Computed values

We ran r2SCAN meta-GGA on Mg3Ga (I4/mmm) and found that its width of hyperbolic range is 0.00 eV and its mean interband ε2 from 800 to 2500 nm is 47.
We ran r2SCAN meta-GGA on tetragonal In4CuIr (P4/mmm) and found that its permittivity at 633 nm (ε1) is -9.0 and its permittivity at 633 nm (ε2) is 12.
We ran r2SCAN meta-GGA on YCu9Ga2 (I41/amd) and found that its resistivity times mean free path along worst axis is 13.9 ×10⁻¹⁶ Ω m².
When monoclinic C7H16B9N (Cc) is calculated with r2SCAN+rVV10, the electron density of states mass is 10 m_e, the effective density of conduction states at 300 K is 8e+20 per cm³, the distance to the next conduction band is 0.00 eV, the hole mass is 15 m_e, the hole density of states mass is 12 m_e and the effective density of valence states at 300 K is 1e+21 per cm³.
We ran r2SCAN+rVV10 shifted to the HSE06 gap on monoclinic C8H20I4N2Pb (P21/c) and found that its calculated onset above band gap is 0.00 eV, its onset of direct absorption at 10 per μm is 3.33 eV, its direct absorption at 589 nm is 0.00 per μm and its efficiency of an ideal solar cell 0.5 μm thick by direct absorption is 8.5 %.
We ran r2SCAN meta-GGA on CaY2Pd4Ga2 (C2/m) and found that its colour CIELAB (L*) is 78, its colour CIELAB (a*) is 3, its colour CIELAB (b*) is 11 and its colour CIELAB (C*) is 11.
When orthorhombic SnGaF5 (Immm) is calculated with r2SCAN meta-GGA, the bulk modulus is 79 GPa.
We ran r2SCAN with spin–orbit coupling on Na2TiSnCl8 (P2/m) and found that its r2SCAN gap with the coupling is 0.42 eV.
When orthorhombic SnInBa2Te5 (Cmc21) is calculated with r2SCAN+rVV10, the energy of formation is -1.13 eV per atom.
As measured, ThB6 (Pm-3m) has a volume of 9.80 Å³/atom (diffraction). When ThB6 (Pm-3m) is calculated with r2SCAN meta-GGA, the volume is 9.9 Å³ per atom.
When trigonal Pu2ScK3O9 (P-3m1) is calculated with HSE06 hybrid DFT, the calculated band gap is 2.35 eV.
We ran r2SCAN meta-GGA on tetragonal Pd8Co (I4/mmm) and found that its nearest neighbours (Pd–Pd) is 2.69 Å and its nearest neighbours (Co–Pd) is 2.72 Å.
We ran r2SCAN shifted to the HSE06 gap on rhombohedral Li5NCl2 (R-3m) and found that its refractive index at long wavelengths is 1.84, its electronic permittivity is 3.39, its refractive index at 589 nm is 1.90, its birefringence at long wavelengths is 0.026, its birefringence at 589 nm is 0.020 and its Abbe number is 18.
We ran r2SCAN meta-GGA on tetragonal PdNaPS4 (I4/mcm) and found that its mean Bader charge (Na) is 0.89 e, its mean Bader charge (Pd) is 0.40 e, its mean Bader charge (P) is 1.49 e and its mean Bader charge (S) is -0.69 e.
We ran r2SCAN meta-GGA on orthorhombic BiPd6Ba2P (Pmmn) and found that its plasma frequency is 2.34 eV, its rms Fermi velocity is 3.15 ×10⁵ m/s, its resistivity times mean free path is 31.1 ×10⁻¹⁶ Ω m², its lowest plasma frequency is 1.47 eV, its highest plasma frequency is 3.02 eV and its resistivity times mean free path along best axis is 19.8 ×10⁻¹⁶ Ω m².
When Pb2U3S8 (C2/m) is calculated with r2SCAN+rVV10, the states at Fermi level with spin-orbit coupling is 0.36 per eV per atom.
We ran r2SCAN meta-GGA on tetragonal AlRhZr4 (I422) and found that its mean Bader basin volume (Zr) is 19.2 Å³, its mean Bader basin volume (Rh) is 25.7 Å³ and its mean Bader basin volume (Al) is 18.6 Å³.
We ran r2SCAN+rVV10 on monoclinic Y6GeSb2Se3 (C2/m) and found that its mean Bader charge (Y) is 1.73 e, its mean Bader charge (Ge) is -2.16 e, its mean Bader charge (Sb) is -1.81 e and its mean Bader charge (Se) is -1.55 e.
When tetragonal Al5CoZr (P4/mmm) is calculated with r2SCAN meta-GGA, the wavelength (dip in reflectance) is 520 nm and the reflectance (dip in reflectance) is 44 %.
We ran r2SCAN meta-GGA on cubic Ba2LuCmO6 (Fm-3m) and found that its mean Bader basin volume (Ba) is 24.0 Å³, its mean Bader basin volume (Lu) is 11.2 Å³, its mean Bader basin volume (Cm) is 14.1 Å³ and its mean Bader basin volume (O) is 14.5 Å³.
When tetragonal Ca8As5P (I-4) is calculated with r2SCAN+rVV10, the nearest neighbours (Ca–P) is 2.90 Å and the nearest neighbours (Ca–As) is 2.94 Å.
When Ag3TeS3Br (R3m) is calculated with r2SCAN+rVV10, the volume is 25.1 Å³ per atom.
We ran r2SCAN meta-GGA on tetragonal Ir3TiSc2 (P4/mmm) and found that its states at Fermi level with spin-orbit coupling is 0.45 per eV per atom and its cohesive energy with spin-orbit coupling is 6.34 eV/atom.
When triclinic Al3FeNa4O8 (P1) is calculated with HSE06 hybrid DFT, the calculated band gap is 4.87 eV.
Experiment gives Ti2O3 (R-3c) an electronic permittivity of 31.2 (in the basal plane, IR reflectance oscillator fit). We ran r2SCAN+U shifted to the HSE06 gap on orthorhombic Ti2O3 (titanium(III) oxide) (Immm) and found that its refractive index at long wavelengths is 2.20, its electronic permittivity is 4.85, its refractive index at 589 nm is 2.33, its birefringence at long wavelengths is 0.050, its birefringence at 589 nm is 0.077 and its onset of direct absorption at 1 per μm is 1.96 eV.
When SrSbO2Br (Cmcm) is calculated with r2SCAN shifted to the HSE06 gap, the onset of direct absorption at 1 per μm is 4.69 eV, the calculated onset above band gap is 0.74 eV, the onset of direct absorption at 10 per μm is 5.14 eV, the direct absorption at 589 nm is 0.00 per μm and the efficiency of an ideal solar cell 0.5 μm thick by direct absorption is 0.0 %.
We ran r2SCAN meta-GGA on orthorhombic Pt3RhGe2 (Pmc21) and found that its energy of formation is -0.40 eV per atom.
We ran r2SCAN meta-GGA on rhombohedral Sc2GeSe (R-3m) and found that its mean interband ε2 from 800 to 2500 nm is 15.
We ran r2SCAN meta-GGA on Pt5CdP (P4/mmm) and found that its elastic constant (C11) is 296 GPa, its elastic constant (C12) is 225 GPa, its elastic constant (C13) is 153 GPa, its elastic constant (C33) is 322 GPa, its elastic constant (C44) is 54.4 GPa and its elastic constant (C66) is 129 GPa.
When monoclinic Pu2S3O12 (C2/c) is calculated with r2SCAN+U, the electrons per atom (filled shells, Pu 6d) is 1.1, the band centre from the valence band top (filled shells, Pu 6d) is -6.17 eV, the electrons per atom (filled shells, Pu 5f) is 5.2, the band centre from the valence band top (filled shells, Pu 5f) is -0.47 eV, the electrons per atom (filled shells, S 3p) is 1.2 and the band centre from the valence band top (filled shells, S 3p) is -8.14 eV.
We ran r2SCAN meta-GGA on Zr5Bi (P-62m) and found that its states at Fermi level with spin-orbit coupling is 1.08 per eV per atom.
When orthorhombic ZnRhLa3 (Fmmm) is calculated with r2SCAN meta-GGA, the plasma frequency is 2.60 eV, the rms Fermi velocity is 2.97 ×10⁵ m/s, the resistivity times mean free path is 23.3 ×10⁻¹⁶ Ω m², the lowest plasma frequency is 2.34 eV, the highest plasma frequency is 2.95 eV and the resistivity times mean free path along best axis is 18.5 ×10⁻¹⁶ Ω m².